compound & space group & case & theory & remark & result & experiment \\
\hline
PtNiGe & I-4m2 & - & PET-OMat-S (machine-learned potential) & - & volume 15.4 Å³/atom & - \\
Sc₂Se₂Te & - & sheet, +0.75% biaxial strain in its plane & PBE & - & hole mass (harmonic mean over directions) 0.280 m_e; energy relative to the unstrained cell 0.837 meV/atom; mean in-plane stress, positive in tension 0.721 N/m & - \\
MnO2 & P42nm & +3% biaxial strain in the (001) plane & PBEsol+U & - & net magnetic moment 0.00 μB/atom & - \\
scandium gallium nitride (ScGaN₂) & Pna2₁ & - & MACE-MPA-0 (machine-learned potential) & - & volume 13.0 Å³/atom & - \\
Se₃TeTi₂ & P3m1 & on the lattice of Mo2Se3Te & r2SCAN+rVV10 & - & density of states at the Fermi level 0.555 states/eV per atom & - \\
STeZn₂ & P4̄m2 & -2.25% biaxial strain in the (110) plane, other dimensions held & PBE & - & calculated smallest direct gap 0.958 eV & - \\
AsCu₂PPb & P4mm & - & PET-OMat-S (machine-learned potential) & without LO-TO splitting & highest zone-center phonon frequency 237 cm-1 & - \\
In3AlN4 & Cm & +1.5% biaxial strain in the (001) plane & TPSS & - & calculated band gap 0.22 eV & - \\
orthorhombic CrO₄V & Cmcm & - & PET-OMat-S (machine-learned potential) & not the ground state & volume 12.3 Å³/atom & volume = 11.38 Å³/atom (diffraction) \\
Ba2YNbO6 & Fm-3m & - & PET-OMat-S (machine-learned potential) & - & volume 15.6 Å³/atom & volume = 14.99 Å³/atom (diffraction) \\
GeO₈Si₃ & P4̄m2 & at 9 GPa & rev-vdW-DF2 & - & mean electron effective mass 1.48 m_e & - \\
gallium arsenide (GaAs) & P6₃/mmc & - & PBE & - & bulk modulus 69 GPa & GaAs (F-43m): bulk modulus = 74.8 GPa (single crystal, 300 K, from single-crystal elastic constants) \\
europium cobalt silicide (EuCo₂Si₂) & I4/mmm & -3% biaxial strain in the (001) plane & LDA (VWN) & - & calculated band gap 0.00 eV & unstrained EuCo2Si2 (I4/mmm): band gap = 0 eV (a metal, no gap) \\
O₂Si & C2 & +1.2% shear strain between [100] and [010] & BKS (force field) & - & energy relative to the unstrained cell 0.116 meV/atom; shear stress 0.166 GPa & - \\
KCuAgI3 & Pmm2 & - & PBE+D3 & - & bulk modulus 24 GPa & - \\
6H-SiC & P63mc & - & r²SCAN & doubtful: it includes the strain energy of another functional's geometry & formation energy -0.36 eV/atom & formation enthalpy = -65.2 kJ/mol, or -0.338 eV/atom (6H, 298 K) \\
Cu-Al compound CuAl₃ & P4/mmm & - & r²SCAN & - & density of states within about 0.2 eV of the Fermi level 0.282 states/eV per atom; shear modulus (Hill average) 61.05 GPa; Young's modulus (Hill average) 153.7 GPa; energy relative to the C2/m structure -47.44 meV/atom; Poisson's ratio (Hill average) 0.259; longitudinal speed of sound in a polycrystal 6.753 km/s & - \\
scandium vanadium fluoride (ScVF₆) & P3̄1m & - & PBE+D3(BJ) & - & net magnetic moment 0.25 μB/atom & - \\
HIV & P6₃/mmc & at 2 GPa & PBE & - & volume 22.6 Å³/atom & - \\
baddeleyite-type NNbO & - & -1.5% biaxial strain in the (001) plane & HSE06@PBE & - & calculated band gap 3.01 eV & NNbO (P21/c): optical gap = 2.1 eV (at an unstated temperature, on a film) \\
BLiS₂ & P3m1 & +2% uniaxial strain along [0001], other dimensions held & rev-vdW-DF2 & - & energy relative to the unstrained cell 2.247 meV/atom; uniaxial stress, positive in tension 2.311 GPa & - \\
LiNbO3-type GeO₃Zn & R3c & - & GW (G0W0 from PBE) & - & calculated band gap 3.62 eV & - \\
rubidium silver indium bromide (RbAgIn₂Br₈) & P1̄ & - & GLLB-SC & doubtful & hole mass (harmonic mean over directions) 1.670 m_e & - \\
Li₂O₃Si & Cmc2₁ & -1.2% biaxial strain in the (001) plane & PBE0@PBE & - & calculated smallest direct gap 8.355 eV & - \\
cesium lithium oxide (CsLiO) & Cmcm & - & MACE-MPA-0 (machine-learned potential) & doubtful: it relaxed to a cell whose proportions differ from the given one's by over 8% & volume 26.9 Å³/atom & - \\
zinc tin oxide (ZnSnO₂) & Pm & at 8 GPa & r²SCAN & - & longest distance from Sn to its first shell of neighbours 2.240 Å; change in volume -11.80 % & - \\
monoclinic HfO2 & P21/c & - & mBJ & - & calculated band gap 5.69 eV & band gap = 5.7 eV (monoclinic) \\
ReSSe & P3̄m1 & on the lattice of WSSe & LDA & - & density of states within about 0.2 eV of the Fermi level 0.691 states/eV per atom & - \\
Bi₃S₃SbTe₃ & - & sheet, -2% biaxial strain in its plane & PBE & doubtful & ionization energy 5.46 eV & - \\
lithium lead oxide (Li₂PbO₂) & C2/c & - & mBJ & - & calculated band gap 3.20 eV & - \\
ScZnAlO4 & R3m & +0.75% biaxial strain in the (0001) plane & rigid-ion Morse (force field) & - & energy relative to the unstrained cell 1.097 meV/atom; mean in-plane stress, positive in tension 2.172 GPa & - \\
bismuth telluride (Bi₂Te₃) & - & sheet & PBE & - & formation energy -0.23 eV/atom & - \\